Calculated properties

* F24Mn16O3S (I-42m): r2SCAN+U total magnetic moment per atom 0.0 μB per atom
* AlS6Y3 (Cmc2_1), (110) surface plane: r2SCAN+rVV10 E_surf 0.8 J m-2
* calcite LuBO3 (R-3c): HSE06 electron Fermi-surface complexity factor calculated with the HSE06 hybrid functional 1, minimum eigenvalue of the electron effective mass tensor at the HSE06 level 0.46 mₑ, largest principal electron effective mass (HSE06) 0.50 mₑ, smallest HSE06-calculated vertical energy difference between the electron band and the next band near the CB edge 1.32 eV, assured HSE06 conduction-band complexity factor 1, assured electron density-of-states effective mass (HSE06) 0.48 mₑ
* Sc2V4O9 (P-3c1): r2SCAN maximum on-site magnetic moment 1.46 Bohr magnetons, magnetization 0.00 T, magnetic energy difference ΔE = E_other − E_FM (lowest-energy other order) -18 meV per magnetic atom
* CuGd3O6 (P-1): harmonic phonons (r2SCAN+U, with PBEsol's Born charges) lowest ω_opt(Γ) (r2SCAN+U, < 0 if imaginary) 73 cm^-1, r2SCAN+U maximum zone-center phonon frequency without the nonanalytic correction 629 cm^-1, minimum phonon frequency over cell-doubling q-points calculated with r2SCAN+U (negative values indicate imaginary modes) -34 cm^-1, frequency of the most unstable phonon mode from r²SCAN+U (negative, or 0 if all modes are stable) -34 cm^-1, maximum phonon frequency (r2SCAN+U) 648 cm^-1
* Au2Se2Sr (I4_1/amd): r2SCAN atomic volume 27 Å³/atom
* CaCu2Pt3 (P6/mmm): r2SCAN crystallographic density D_x 12.32 g/cm^3, ΔE vs. competing phases 34 meV/atom, cohesive energy of the solid 5.05 eV atom⁻¹, total DOS at the Fermi energy 0.46 per eV per atom
* sillenite Bi12GeO20, interstitial zinc (Zn_i): r2SCAN, against HSE06's band edges E_C − E_D 1.07 eV, deepest defect energy level (above the VBM or below the CBM, whichever is closer) 1.07 eV
* La4Ni3Rh (Pmm2): MS2 formation enthalpy -0.3 eV atom⁻¹
* Ba2O6SeSr (Fm-3m): r2SCAN formation enthalpy -2.3 eV atom⁻¹
* RhTe2 (Pa-3), (100) surface: RPBE ΔE_O (RPBE) 1.992 eV, OOH adsorption energy (RPBE) 3.98 eV, energy of adsorption of O minus that of OOH using the Hammer–Hansen–Nørskov revised PBE (RPBE) functional -1.99 eV
* MgSe3Zn2 (Cc): r2SCAN+rVV10 crystallographic density D_x 4.59 g/cm^3, ΔE vs. competing phases 18 meV/atom, cohesive energy of the solid 3.23 eV atom⁻¹
* Al3ReY2 (R-3m), (11-20) surface plane: r2SCAN+rVV10 work function 4.0 eV
* BaRh2Si9 (C2/c): r2SCAN ε_∞ (r2SCAN) 28.20
* monoclinic manganese(II) metavanadate: HSE06 calculated E_g (direct) 2.11 eV [experimental value: smallest direct gap 1.44 eV (powder, diffuse reflectance)]
* AuHf3N (Cmcm), (001) surface plane: r2SCAN E_surf 2.2 J m-2
* AlCaLa (P6_3/mmc): r2SCAN √⟨v_F²⟩ 2.58 10⁵ m/s, plasma frequency ω_p along a 0.67 eV, plasma frequency along the b axis 0.67 eV, c-axis plasma frequency 1.29 eV
* MnNb2Te6 (C2/m): r2SCAN+rVV10 total magnetic moment per atom 0.0 μB per atom
* MgSi (P2_1/m): r2SCAN ρ_0λ 31.1 10⁻¹⁶ Ω m², resistivity–mean free path product along the most favorable axis 23.2 10⁻¹⁶ Ω m², highest ρλ among the transport axes 60.5 10⁻¹⁶ Ω m², signed spin polarisation of the current (majority +, minority −) 0.00 %
* Ga4Sb2SeSn (I-42m), (100) surface plane: r2SCAN+rVV10 (remark: about 0.4 eV more on a face of like energy) electron affinity (semilocal DFT) 4.04 eV, semilocal IP 4.38 eV
* BiLaO4 (P2_1/c): r2SCAN+rVV10 calculated band-gap energy 2.1 eV
* Re2Al (I4/mmm): r2SCAN+rVV10 crystallographic density D_x 15.68 g/cm^3, cohesive energy of the solid 6.87 eV atom⁻¹, total DOS at the Fermi energy 0.451 per eV per atom
* Ag2BeGeS4 (I-4): r2SCANh total magnetic moment per atom 0.0 μB per atom
* zinc-blende gallium(III) antimonide (F-43m), spin polarisation off: r2SCAN+rVV10 crystallographic density D_x 5.58 g/cm^3, cohesive energy of the solid 3.11 eV atom⁻¹ [experimental value: GaSb (F-43m): density 5.619 g/cm³ (single crystal, 293 K), cohesive energy 138.9 kcal/mol (atomization energy per formula unit)]